First-principles data

formula, symmetry, measured, method, remark, E_f [eV per atom]
BeZn3S3Se, R3m, -, SOGGA, -, -0.77
IrGa2, Fm-3m, -, revTPSS, -, -0.34
Li5AuO2Te, P4/mmm, -, DFT-r2SCAN, -, -1.40
BaWN3, C2/m, -, DFT-r2SCAN, -, -0.79
Zr6CuSi2, P-62m, -, optB88-vdW, -, -0.48
CaScZnGa, F-43m, -, DFT-r2SCAN, -, -0.41
Sr2Ca2Bi2S, I4/mmm, -, PET-OMat-S (machine-learned potential), -, -1.24
IrPtCuAl, Pmmm, -, DFT-r2SCAN, -, -0.56
Ag3Sn, P63/mmc, "Ag3Sn (Pmmn): formation enthalpy = -18.76 kJ/mol, or -0.04862 eV/atom (298.15 K, solid-state EMF at 327-427 K)", PET-OMat-S (machine-learned potential), -, -0.02
TaNb3P3N, Cm, -, optB88-vdW, doubtful: it includes the strain energy of another functional's geometry, -0.96
W2Mo3N5, P-6m2, -, DFT-HSE06, doubtful: it includes the strain energy of another functional's geometry, -0.17
Ti3MoGe2, P-3m1, -, DFT-HSE06, doubtful: it includes the strain energy of another functional's geometry, -0.55
TiNiSi2, P4/nmm, -, DFT (LDA), doubtful: it includes the strain energy of another functional's geometry, -0.68
YPt2Au3, Imm2, -, DFT-PBEsol, -, -0.60
Sc2InY3N6, P-3m1, -, WC, doubtful: it includes the strain energy of another functional's geometry, -1.80
MnReRh4Al6, I4/mmm, -, PET-OMat-S (machine-learned potential), -, -0.78
CaMgAg, I4mm, -, PET-OMat-S (machine-learned potential), -, -0.22
C2BiO3, C2/m, -, MACE-MPA-0+D3(BJ) (machine-learned potential), -, -0.98
Cu5Sn, F-43m, -, MS-B86bl, -, 0.04
Cd3Hg3Se5Te, P3m1, -, SG4, -, -0.33
yavapaiite-type SrGeP2O8, C2/m, -, MACE-MPA-0 (machine-learned potential), -, -2.51
Sr2PdAlGa2, P-6m2, -, DFT-PBEsol, -, -0.50
Al3GaP2Sb2, Pm, -, DFT-HSE06, -, -0.42
Mn2RuAl2Ga, I4mm, -, optB88-vdW, doubtful: it includes the strain energy of another functional's geometry, -0.27
HfWVN3, Imm2, -, PET-OMat-S (machine-learned potential), -, -0.94
Hf4PtS6Se4, P3m1, -, optB88-vdW, doubtful: it includes the strain energy of another functional's geometry, -1.39
HfZr2Ti6CN2, Cm, -, DFT (LDA), -, -0.98
NaLi2BN2, I4/mmm, -, DFT-PBEsol, -, -0.79
Sr2Pb4Te5S, C2/m, -, mBEEF, -, -0.94
RhCu2Al4, Cmmm, -, PET-OMat-S (machine-learned potential), -, -0.49
TiMo5Ge2, P-4m2, -, optB88-vdW, -, -0.18
Ga2Al3PAs4, R3m, -, PET-OMat-S (machine-learned potential), -, -0.44